First-principles data

Within r2SCAN, alpha-FeP4 (space group P21/c) is found to have a r2SCAN gap without the coupling of 1.23 eV. When FeP4 (P21/c) is measured, the band gap is 0.32 eV (monoclinic, 300 K, thermal gap, twice the resistivity activation energy, resistivity vs temperature).
Within r2SCAN+U, tetragonal Cs3MoF6 (space group No. 139) is found to have an energy above hull of 50 meV/atom and a density of 4.35 g/cm³.
Within r2SCAN, tetragonal Ta2Pd9Al (space group No. 123) is found to have an electrons per atom (filled shells, Ta 5d) of 3.6, a band centre from the Fermi level (filled shells, Ta 5d) of -4.08 eV, an electrons per atom (filled shells, Pd 4d) of 9.2, a band centre from the Fermi level (filled shells, Pd 4d) of -4.05 eV, an electrons per atom (filled shells, Al 3p) of 2.1 and a band centre from the Fermi level (filled shells, Al 3p) of -4.23 eV.
Within r2SCAN+U+rVV10, monoclinic Mn2PdCl8 (space group No. 12) is found to have a mean electron mass of 16.00 m_e.
Within r2SCAN, orthorhombic LiBi3O4At2 (space group No. 38) is found to have an electron mass (along b) of 0.26 m_e, an electron mass (along a) of 0.32 m_e and an electron mass (along c) of 1.3 m_e.
monoclinic Ca2V2O7 (space group No. 12) was studied in HSE06, where its calculated band gap equals 4.78 eV. When Ca2V2O7 (P-1) is measured, the band gap is 2.67 eV (powder, UV-visible absorption edge).
Within r2SCAN, Sc2HfAgN (space group P4/mmm) is found to have a nearest neighbours (Sc–N) of 2.20 Å, a nearest neighbours (Hf–N) of 2.21 Å and a nearest neighbours (Hf–Ag) of 3.11 Å.
monoclinic Ba5Zn5Ga2 (space group No. 12) was studied in r2SCAN, where its states at the Fermi level per eV per atom of its element (Ba 5d) equals 0.79, its states at the Fermi level per eV per atom of its element (Zn 3d) equals 0.006, its states at the Fermi level per eV per atom of its element (Ga 4s) equals 0.028 and its states at the Fermi level per eV per atom of its element (Ga 4p) equals 0.87.